Computed values

| formula | symmetry | theory | result | measured |
|---|---|---|---|---|
| Pb2OF2 | No. 137 | r2SCAN | atomic volume 19.2 Å3/atom | volume = 19.02 Å³/atom (diffraction) |
| Al2VBO6 | Pnma | r2SCAN+U | mass density 4.03 g/cm^3; energy above the convex hull of competing phases 9 meV per atom | - |
| magnesium aluminum selenide (MgAl2Se4) | No. 166 | G0W0@r2SCAN | lowest direct QP gap from one-shot GW starting from r2SCAN 2.88 eV; minimum direct gap minus fundamental gap from G0W0 on top of r2SCAN 0.00 eV | - |
| Ba2Cd(BO3)2 | No. 12 | r2SCAN | bulk modulus K 88 GPa | - |